First-principles data

WS2 (P63/mmc, hexagonal), two-dimensional crystal, 1 layer by rev-vdW-DF2 => electron affinity χ 4.0 eV; vs experimental value: WS2 (R3m): electron affinity = 3.62 eV (film, 1 layer, inverse photoemission with UPS)
tetradymite-type Sb2SeTe2, two-dimensional crystal, 1 layer by PBE+D3(BJ) => electron affinity χ 4.2 eV
Pb3Sn2Se2Te3 (Imm2, orthorhombic), (010) slab, 12.5 Å film by HSE06 hybrid DFT => electron affinity χ 3.4 eV
Hf6Se10TeS, two-dimensional crystal by DFT (PBEsol) => electron affinity χ 5.0 eV
brookite TiO2, (010) slab, 13.9 Å film by HSE06 hybrid DFT => electron affinity χ 5.1 eV; vs experimental value: TiO2 (phase not stated): electron affinity = 3.9 eV
MgSiAs2, (11-20) film, about 10 Å thick (on the ordered crystal's own axes), with P for the outermost As by DFT (PBEsol) => electron affinity χ 4.3 eV
CaF2 (Pmc21, orthorhombic), (010) slab, 8.3 Å film by DFT (PBE) => electron affinity χ 2.3 eV
hexagonal GeO2, (0001) slab, 7.6 Å film by HSE06@PBE => electron affinity χ 5.1 eV
SnPt3S8 (P-3m1, trigonal), two-dimensional crystal, 2 layers by HSE06 hybrid DFT => electron affinity χ 4.7 eV
hexagonal CdS, (11-20) slab, 10.5 Å film by PBE+D3 => electron affinity χ 4.3 eV; vs experimental value: CdS (P63mc): electron affinity = 4.5 eV (n-type)
ordered W0.5Mo0.5S2 (Pm, monoclinic), two-dimensional crystal, 3 layers by DFT-LDA (remark: doubtful) => electron affinity χ 4.5 eV
GaSe (P-6m2), sheet, 1 layer by DFT-LDA => electron affinity χ 4.2 eV; vs experimental value: GaSe (phase not stated): electron affinity = 3.35 eV